Simulation summary

According to MACE-MPA-0 (machine-learned potential), V substituting for Mo (site 4 of 4) in W5Mo7 (space group P2/m) (1 in 14) has a substitution energy of -0.5 eV.
According to HSE, a Sc<sub>2</sub>Se<sub>3</sub>(010) slab (space group Fddd) (10.7 Å thick) has a surface energy per unit area of 0.4 J m⁻².
According to r²SCAN, Y<sub>5</sub>S<sub>6</sub> (space group C2/m) has a DOS within ~0.4 eV of E<sub>F</sub> of 0.351 states/eV per atom.
According to HSE, Ni<sub>Co</sub> (7-fold site) in Ta<sub>4</sub>Co<sub>5</sub>Sb<sub>5</sub> (space group I-4) (1 out of 10) has a calculated max. energy gap near E<sub>F</sub> of 1.320 eV and a calculated electronic gap between occupied and empty levels of 0.000 eV.
At the r²SCAN level, Ni<sub>Ru</sub> in Ba<sub>2</sub>RuIrGa<sub>6</sub> (space group Fm-3m) (1 out of 4) shows a cell length a of 9.645 Å, a ⟨d<sub>NN</sub>⟩ (dopant site, 6-fold coordination) of 2.329 Å and a per-atom volume change ΔV/V<sub>0</sub> of -0.947 %.
At the HSE level, a PdCuZnAl(110) slab (space group P4mm) (8.6 Å thick) shows a calculated energy band gap of 0.0 eV.
At the r²SCAN+D3(BJ) level, N<sub>S</sub> (site 2 of 3) in W<sub>2</sub>S<sub>3</sub>Se (space group P2<sub>1</sub>/m) (16.7% N-doped) shows a cell length a of 5.485 Å, a b of 3.171 Å, a lattice constant c of 12.65 Å, a ⟨d<sub>NN</sub>⟩ (dopant site, 3-fold coordination) of 2.013 Å and a per-atom volume change ΔV/V<sub>0</sub> of -1.751 %.
When undoped SiO2 (P42/mnm) is measured, the optical gap is 8.75 eV (single crystal, 290 K, optical absorption threshold). According to HSE, Pt<sub>Si</sub> in stishovite (SiO<sub>2</sub>) (1 out of 16) has a calculated max. energy gap near E<sub>F</sub> of 5.076 eV and a calculated electronic gap between occupied and empty levels of 5.076 eV.
According to HSE, HfTe (space group P-6m2) (remark: doubtful: it includes the strain energy of another functional's geometry) has a heat of formation of -0.8 eV/atom.
At the PBEsol+DMFT level, neutral V<sub>Cu</sub> in LaCu<sub>2</sub>O<sub>4</sub> (space group I4<sub>1</sub>/a) (cell size N<sub>atoms</sub> = 28) shows a maximum long-time d-shell magnetic moment in the paramagnetic phase of 0.567 μ_B and a maximum short-time (τ = 0) d-shell moment of 0.869 μ_B.
At the PBEsol+DMFT level, a WCo(10-10) slab (space group P6<sub>3</sub>/mmc) (4.1 Å thick) shows a calculated energy band gap of 0.0 eV.
According to HSE, P<sub>O</sub> (site 1 of 2) in MgY<sub>2</sub>HfO<sub>6</sub> (space group R3) (1 out of 24) has a substitution energy of 7.8 eV.
At the r²SCAN+SOC level, neutral Cu<sub>Pt</sub> (next to 4 Cu and 8 Pt) in Pt<sub>3</sub>Cu<sub>2</sub> (space group P4/m) (cell size N<sub>atoms</sub> = 30) shows a DOS within ~0.4 eV of E<sub>F</sub> of 0.901 states/eV per atom.
At the r²SCAN level, Co<sub>Al</sub> (11-fold site) in ε-Fe<sub>5</sub>Al<sub>8</sub> (1 out of 16) shows a substitution energy of -0.1 eV.
At the vdW-DF3-opt2 level, neutral H<sub>i</sub> in MgNbPt<sub>2</sub> (space group P4/mmm) (32 atoms per supercell, pure elements as reference) (remark: doubtful: it includes the strain energy of another functional's geometry) shows a formation enthalpy of 0.3 eV.
According to GGA-PBEsol, Cl<sub>S</sub> (site 2 of 3) in Cd<sub>5</sub>S<sub>3</sub>Te<sub>2</sub> (space group R3m) (1 out of 12) (remark: doubtful) has a substitution energy of 0.3 eV.